orthorhombic MgCd3O4 (magnesium cadmium oxide) (space group Amm2), (010) slab, thickness t = 13.0 Å
functional: HSE06 hybrid DFT
calculated smallest direct gap: 1.644 eV

monoclinic HfTiN2 (hafnium titanium nitride) (space group C2/m), (010) slab, thickness t = 9.3 Å
functional: DFT-LDA
remark: doubtful: it includes the strain energy of another functional's geometry
surface energy: 3.2 J/m2

monoclinic Ta7NbC2N2 (space group Pm)
functional: DFT (PBEsol)
density of states within about 0.4 eV of the Fermi level: 0.361 states/eV per atom
energy of mixing from Nb4CN and Ta4CN in the P21/m structure: -9.178 meV/atom

MgZnO2 (space group Pmc21), (010) surface, 17.0 Å film
functional: PW91
calculated band gap: 2.1 eV
experiment: MgZnO2 (alloy, P63mc): band gap = 4.5 eV (film)

monoclinic Mo2Se3Te (space group Cm), nanosheet, 1 monolayer
functional: DFT-LDA
formation energy: -0.5 eV/atom

tetragonal Hf2Ti2VN5 (hafnium titanium vanadium nitride) (space group I4mm), C replacing N (C_N) (next to 4 Hf and 2 Ti), with 10% carbon
functional: DFT (PBE)
density of states within about 0.4 eV of the Fermi level: 0.502 states/eV per atom

graphite (carbon) (space group P63/mmc), nanosheet, 1 monolayer
functional: DFT-LDA
cleavage energy: 0.1 J/m2

orthorhombic Mg3SSe2 (space group Imm2)
functional: HSE06 hybrid DFT
calculated widest gap near the Fermi level: 3.816 eV
calculated gap between filled and empty levels: 3.816 eV